| Compound | Space group | System | Theory | Result | lab value |
|---|---|---|---|---|---|
| Co1 Ge3 Nb4 | I4/mcm, #140 | - | r2SCAN meta-GGA | ΔEf -0.42 eV atom⁻¹ | - |
| Al6 Au2 Pd1 | Immm, #71 | - | r²SCAN, from the optical spectrum | plasma frequency of the Drude term 7.73 eV | - |
| Cu1 Ge2 P3 | Cc, #9 | - | a calculation of effective masses (r²SCAN on HSE06's structure, without spin-orbit coupling) | direction-averaged hole mass 0.26 m_e; conduction-band density of states effective mass 0.33 m_e; lightest principal electron mass 0.14 m_e; maximum directional electron effective mass 0.27 m_e; energy separation to the next conduction band at the CBM 0.63 eV; hole density-of-states effective mass 0.53 m_e | Cu1 Ge2 P3 (F-43m): hole mass = 0.56 m_e (optical effective mass, p-type, Hall and infrared reflectivity) |
| K4 O5 Te1 | I4, #79 | - | r2SCAN meta-GGA | calculated smallest direct gap 2.39 eV | - |
| Ag1 Ba1 Cl6 La1 | P-6, #174 | - | DFT (PBEsol) | high-frequency relative permittivity 3.97; lowest optical phonon frequency at Γ 24 cm^-1; highest Γ-point phonon frequency including LO–TO splitting 233 cm^-1 | - |
| GaGeO2(PO4) | P1 | - | r²SCAN+rVV10 | crystal density 3.87 g/cm^3; energy relative to the most stable decomposition products 86 meV/atom; E_coh per atom 5.19 eV atom⁻¹ | - |
| MgIn3 | Pm-3m | - | r2SCAN meta-GGA | average volume per atom 24.3 A^3/atom | - |
| manganese disulphide (MnS2) | Pnnm, #58 | - | r²SCAN+rVV10 | crystal density 3.56 g/cm^3; energy relative to the most stable decomposition products 91 meV/atom; E_coh per atom 3.91 eV atom⁻¹ | MnS2 (pyrite, Pa-3): density = 3.4816 g/cm³ (301 K, X-ray diffraction) |
| O4 Pt1 U1 | C2/m, #12 | - | r2SCAN meta-GGA | crystal density 9.18 g/cm^3; energy relative to the most stable decomposition products 55 meV/atom; E_coh per atom 6.02 eV atom⁻¹ | - |
| As1 In3 Se3 | Pmm2, #25 | - | r2SCAN meta-GGA | ΔEf -0.59 eV atom⁻¹ | - |
| pseudo-scheelite caesium perrhenate | - | - | DD-r²SCANH with spin-orbit coupling | calculated energy band gap 8.18 eV | - |
| ThCH | P-3m1 | - | r²SCAN+rVV10 | calculated energy band gap 0.00 eV | - |
| Hf1 Mo1 Ti1 | Cmcm, #63 | - | r2SCAN meta-GGA | average volume per atom 18.0 A^3/atom | - |
| Ga2 N4 Sr3 | Pnnm, #58 | - | r2SCAN meta-GGA | average volume per atom 16.1 A^3/atom | - |
| Be2 Co1 Ni1 | Fm-3m, #225 | - | r2SCAN meta-GGA | ρph(77 K) from Ziman's resistivity formula 0.25 uOhm cm | - |
| Se4 Ta1 | Cccm, #66 | - | r2SCAN meta-GGA | width of the transparency window above the lowest plasmon 0.14 eV; width of the energy window where the principal components of Re ε differ in sign 0.33 eV; C* 9; lightness L* 59; CIE a* -9; b* 2 | - |
| Mg2GaN | P63/mmc | - | r²SCAN+rVV10 | average volume per atom 15.3 A^3/atom | - |
| zinc hexathiohypodiphosphate (Zn2P2S6) | C2/m, #12 | - | r²SCAN+rVV10 | average volume per atom 19.8 A^3/atom | - |
| Br9 In2 Nb3 | C2/m, #12 | - | r²SCAN+rVV10 | average volume per atom 28.5 A^3/atom | - |
| LiSr2Pd2 | Immm | - | r2SCAN meta-GGA | crystal density 5.36 g/cm^3; energy relative to the most stable decomposition products -2 meV/atom; E_coh per atom 3.18 eV atom⁻¹; total DOS at the Fermi energy 0.38 per eV per atom | - |
| strontium metatantalate (SrTa2O6) | P-31m, #162 | no spin | r2SCAN meta-GGA | average volume per atom 14.4 A^3/atom | SrTa2O6 (Pnma): volume = 13.12 Å³/atom (diffraction) |
| Pb2HgBr6 | P-1 | - | an optimally tuned hybrid (PBE-based, with a spin-orbit correction) | calculated difference between the minimum direct gap and the fundamental gap with the optimally tuned hybrid functional 0.11 eV | - |
| Ba3Al2F12 | Pnnm | - | r2SCAN meta-GGA | average volume per atom 14.0 A^3/atom | volume = 14.05 Å³/atom (diffraction) |
| CeThO4 | P4/mmm | - | r²SCAN+rVV10 | average volume per atom 13.9 A^3/atom | - |